At the DFT (PBE) level, a (0 0 1) slab of Ni3Al4 [C2/m, No. 12] (9.0 Å film) shows an E_vac − E_F of 4.16 eV.
According to PET-OMat-S (machine-learned potential), Sr-site La (La(Sr)) in ordered Sr0.5Ca0.5CAs2 [Pmmm, No. 47] (1 in 4) has a substitution energy E_sub of -0.47 eV.
According to MACE-MPA-0 (machine-learned potential), a (1 1 0) slab of CoNi2Cu3 [Pmmm, No. 47] (4.1 Å film) has a surface energy per unit area of 1.64 J/m².
According to DFT (PBE), TiFeO3 [R32, No. 155] has a net magnetic moment μ of 0.80 μB/atom.
At the DFT (PBE) level, As substituting for Ge in zinc-blende SiGe [F-43m] (6.25% As) shows a length of lattice vector a of 5.615 Å, a mean distance between the dopant and its 4 nearest neighbours of 2.465 Å and a change in average atomic volume of 0.115 %.
At the r2SCAN meta-GGA level, a (0 0 1) slab of ordered Zr0.5Ti0.5Si2 [P2/c, No. 13] (4.3 Å film) shows a near-Fermi-level density of states (DOS, window half-width ≈ 0.2 eV) of 0.459 states/eV per atom.
At the DFT (PBEsol) level, Cs2PbSnI5Cl [Pmmm, No. 47] shows an effective mass of electrons of 0.15 m_0.
According to MACE-MPA-0 (machine-learned potential), Ag3In4Sb [Pm, No. 6] has an incompressibility of 40 GPa.
At the DFT (PBEsol) level, Cr-site Co (Co(Cr)) in spinel CdCr2S4 (12.5% Co) shows a cell spin magnetic moment of 21 Bohr magnetons and a max. atomic spin moment m_s of 2.687 Bohr magnetons.
At the DFT-LDA level, Be3Te2S [Cc] shows an average volume per atom of 18.6 Å3/atom.
According to revPBE+D3(BJ), Sb-site Sn (Sn(Sb)) in SrCuSb [P63/mmc, No. 194] (1 in 8) has a near-Fermi-level density of states (DOS, window half-width ≈ 0.4 eV) of 0.150 states/eV per atom.
According to PET-OMat-S (machine-learned potential), Al-site Si (Si(Al)) in AlBN2 [P3m1, No. 156] (1 in 9) has a substitution energy E_sub of 0.39 eV.
At the DFT (PBE) level, ordered AlAs0.5Sb0.5 [P3m1, No. 156] shows an average volume per atom of 26.9 Å3/atom.
At the r2SCAN meta-GGA level, Si3C [P3m1, No. 156] shows a near-Fermi-level density of states (DOS, window half-width ≈ 0.4 eV) of 0.156 states/eV per atom.
According to vdW-DF, a (0 0 1) slab of FeSi-type PtGa (9.9 Å film) has a calculated band gap of 0.00 eV. Experiment gives bulk PtGa (B20, P213) a band gap of 0 eV (a metal, no gap).
According to PET-OMAD-S (machine-learned potential), BaAl4 [I4/mmm, No. 139] has a formation enthalpy of -0.22 eV atom⁻¹. Measurements on it find a formation enthalpy of -28 kcal/mol (298 K).
At the optB88-vdW level, ordered Sc0.6Al0.4N [I4/mmm, No. 139] (remark: doubtful: it includes the strain energy of another functional's geometry) shows a formation enthalpy of -1.98 eV atom⁻¹.
At the DFT (PBEsol) level, the (10-10) surface of KAgBr2 [P-3m1] (3.7 Å film) shows an electron affinity of 2.99 eV.
At the DFT (PBEsol) level, P-site Sb (Sb(P)) in LiFeP [P4/nmm, No. 129] (1 in 8) (remark: doubtful) shows a near-Fermi-level density of states (DOS, window half-width ≈ 0.4 eV) of 0.515 states/eV per atom.
At the DFT (PBE) level, a (10-10) slab of HfTaC2 [R-3m, No. 166] (5.6 Å film) shows an E_vac − E_F of 4.19 eV.
According to DFT (PBEsol), a (11-20) slab of ordered In0.25Ga0.5Al0.25Sb [P3m1, No. 156] (8.8 Å film) has a calculated smallest direct gap of 1.183 eV.
According to HSE06 hybrid DFT, Cu3TaSe4 [P-43m] has a calculated band gap of 2.50 eV. When Cu3TaSe4 (P-43m) is measured, the band gap is 2.43 eV (powder, optical absorption).
According to PBE+D3(BJ), a 2D form of MoPBr [R3m, No. 160] (2 layers) has a cleavage energy of 1.12 J/m².
At the DFT (PBEsol) level, a (0 1 0) slab of Ag2Se [Cmcm, No. 63] (3.9 Å film) shows an average nearest-neighbor distance ⟨d_NN⟩ of 2.486 Å, an extent of the slab's atomic coordinates along the surface normal of 3.350 Å and a minimum interatomic distance of 2.472 Å.
At the r2SCAN meta-GGA level, a (11-20) slab of In2AlNP2 [P3m1, No. 156] (3.8 Å film) shows an electron affinity of 3.63 eV.
According to DFT (PBE), Sn-site Al (Al(Sn)) in SnSi2C3 [P3m1, No. 156] (1 in 4) has a length of lattice vector a of 3.220 Å, a lattice parameter c of 8.036 Å, a mean distance between the dopant and its 4 nearest neighbours of 1.993 Å and a change in average atomic volume of -3.125 %.
At the DFT-LDA level, ordered Zr0.5Ti0.5Si [Pmn21, No. 31] shows a near-Fermi-level density of states (DOS, window half-width ≈ 0.2 eV) of 0.304 states/eV per atom.
At the DFT-LDA level, Se-site I (I(Se)) (site 2 of 2) in W3VS4Se4 [P-6m2, No. 187] (25% I) shows a near-Fermi-level density of states (DOS, window half-width ≈ 0.4 eV) of 0.342 states/eV per atom, a cell spin magnetic moment of 0.000 Bohr magnetons and a max. atomic spin moment m_s of 0.000 Bohr magnetons.
At the DFT-LDA level, 15R-ZnS shows a calculated smallest direct gap of 1.961 eV. Experimentally, ZnS (β, F-43m) has a band gap of 3.6 eV (0 K).
At the BLYP level, a neutral vacancy on the Ti sublattice (V(Ti)) in ordered Hf0.5Ti0.5N [P4/mmm, No. 123] (32-atom cell, from the pure elements) (remark: doubtful: it includes the strain energy of another functional's geometry) shows a ΔE_f of 1.58 eV.
According to PET-OMAD-S (machine-learned potential), ordered PbSnSTe0.5Se0.5 [P4/mmm, No. 123] has an energy relative to the composition-weighted average of PbSnSSe and PbSnSTe in their P4/mmm forms of 13.56 meV atom⁻¹.
At the DFT (PBE) level, a neutral Si antisite on the Pt site (Si(Pt)) in PtPd5Si3 [Amm2, No. 38] (36-atom cell) shows a mean outward displacement of first-shell atoms from the defect site of -0.008 Å and a maximum displacement of a host atom from its unrelaxed position of 0.306 Å.